crystal  symmetry  case  method  remark  highest optical phonon frequency at Γ [cm^-1]  lab value
ordered Sn$_{0.25}$Si$_{0.75}$  P$\bar{3}$m1  -1.5% (10$\bar{1}$0) biaxial strain  RPBE  without LO-TO splitting  479  -
wurtzite GaN  P63mc  +1.5% uniaxial strain along [11-20]  PBEsol  without LO-TO splitting  674  unstrained GaN (P63mc): highest zone-centre phonon = 692 cm⁻¹ (300 K, inelastic x-ray scattering)
Ge$_{5}$Si  Imm2  -  Tersoff (force field)  without LO-TO splitting  427  -
Al$_{3}$PAs$_{2}$  Imm2  under uniaxial strain of -2% in the [010] direction  PBEsol  without LO-TO splitting  424  -
MoS2  -  sheet, -1.6% uniaxial strain in its plane, at right angles to a shortest lattice vector  PBE  without LO-TO splitting  462  -
ordered Sc$_{0.75}$Al$_{0.25}$N  Cmmm  under uniaxial strain of +1% in the [001] direction  r²SCAN  without LO-TO splitting  705  -
galena (PbS)  Fm-3m  -  PET-OMAD-S (machine-learned potential)  without LO-TO splitting  71  highest zone-centre phonon = 65 cm⁻¹ (at 300 K)
PdNiSi  F$\bar{4}$3m  -  PET-OMat-S (machine-learned potential)  without LO-TO splitting  280  -
GaBP$_{2}$  R3m  -3% (0001) biaxial strain  PET-OMat-S+D3(BJ) (machine-learned potential)  without LO-TO splitting  727  -
In4TeSeS2  #156  -  SevenNet-l3i5+D3(BJ) (machine-learned potential)  without LO-TO splitting  258  -
Cu$_{3}$TeS$_{3}$Cl  R3m  +1.6% (0001) biaxial strain  SevenNet-0 (machine-learned potential)  without LO-TO splitting  305  unstrained Cu3TeS3Cl (R3m): highest zone-centre phonon = 359 cm⁻¹ (powder, Raman)
thallium gallium telluride  R$\bar{3}$m  -  PET-OMat-S (machine-learned potential)  without LO-TO splitting  136  -
LaGaGe  P$\bar{6}$m2  -  MACE-MPA-0 (machine-learned potential)  without LO-TO splitting  242  -
Sn$_{2}$GeSiO$_{8}$  I$\bar{4}$  -  SevenNet-0 (machine-learned potential)  without LO-TO splitting  810  -
yttrium orthoaluminate  P6$_{3}$/mmc  in the InAlO$_{3}$ lattice  PBEsol  without LO-TO splitting  813  -
α-aluminum arsenate  -  -  SevenNet-l3i5 (machine-learned potential)  without LO-TO splitting  959  -
rock-salt NaBr  Fm-3m  +2.4% biaxial strain in the (001) plane  PET-OMat-S+D3(BJ) (machine-learned potential)  without LO-TO splitting  159  NaBr (Fm-3m): highest zone-centre phonon = 135 cm⁻¹ (film, far-infrared transmission)
ordered Ta$_{0.5}$Nb$_{0.5}$N  P$\bar{6}$m2  +2% (11$\bar{2}$0) biaxial strain  PET-MAD-S 1.6 (machine-learned potential)  without LO-TO splitting  614  -
2H-SiC  P63mc  +0.75% shear strain between [1-100] and [0001]  PBEsol  without LO-TO splitting  826  unstrained SiC (3-layer polytype, F-43m): highest zone-centre phonon = 795 cm⁻¹ (Raman)
SnSSe  -  two-dimensional crystal, +1% in-plane biaxial strain  PBEsol  without LO-TO splitting  319  -
alpha-germanium telluride  R3m  +0.75% (0001) biaxial strain  LDA  without LO-TO splitting  114  unstrained GeTe (rhombohedral, R3m): highest zone-centre phonon = 122 cm⁻¹ (A1 mode, Raman)
c-boron nitride  -  under uniaxial strain of +2.4% in the [110] direction  non-SCC DFTB (tight binding)  without LO-TO splitting  887  unstrained BN (zinc blende (cubic), F-43m): highest zone-centre phonon = 1056 cm⁻¹ (Raman scattering)
TlGeI$_{3}$  P2$_{1}$/m  -  PET-OMat-S (machine-learned potential)  without LO-TO splitting  138  -
Ge$_{2}$ZrSiO$_{6}$  Pmm2  -  SevenNet-0 (machine-learned potential)  without LO-TO splitting  1001  -
Pb$_{2}$SnTiO$_{6}$  Amm2  -  SevenNet-l3i5 (machine-learned potential)  without LO-TO splitting  814  -
CsCl-type ruthenium aluminide  -  -  r²SCAN  without LO-TO splitting  325  -
sodium tetrabromogallate  Cmcm  -  PET-OMAD-S+D3(BJ) (machine-learned potential)  without LO-TO splitting  280  -
ordered Hf$_{0.5}$Zr$_{0.5}$O$_{2}$  P$\bar{4}$m2  at 2 GPa  PBE  without LO-TO splitting  647  -
zinc-blende Sn$_{0.5}$Ge$_{0.5}$  -  -1.5% (001) biaxial strain  GFN1-xTB (tight binding)  without LO-TO splitting  234  -
Sr3HfF10  Pmmm  -  PBE  without LO-TO splitting  514  -
barium hexafluorogermanate  R$\bar{3}$m  +2.4% equibiaxial strain in (0001), other strain components zero  WC  without LO-TO splitting  559  -
InAgCu2  P-3m1  -  PET-OMat-S (machine-learned potential)  without LO-TO splitting  194  -